Computed values

At the PET-OMAD-S (machine-learned potential) level, BInSb<sub>2</sub> [R3m] shows a C<sub>44</sub> of 25.35 GPa, a Poisson's ratio from the Hill-averaged bulk and shear moduli of 0.322, a theoretical Vickers hardness (H<sub>v</sub>, empirical model) of 3.413 GPa, a polycrystalline P-wave velocity of 3.756 km s⁻¹, a polycrystalline shear wave velocity of 1.926 km s⁻¹ and a θ<sub>D</sub>^el of 219.2 K. According to DFT (r2SCAN), NbP [I4<sub>1</sub>md] has a C<sub>44</sub> of 108.1 GPa, a Poisson's ratio from the Hill-averaged bulk and shear moduli of 0.257, a polycrystalline P-wave velocity of 7.335 km s⁻¹, a polycrystalline shear wave velocity of 4.197 km s⁻¹ and a θ<sub>D</sub>^el of 551.3 K. Experimentally, it has a C44 of 109 GPa (tetragonal non-centrosymmetric, single crystal, 77 K, ultrasound pulse-echo).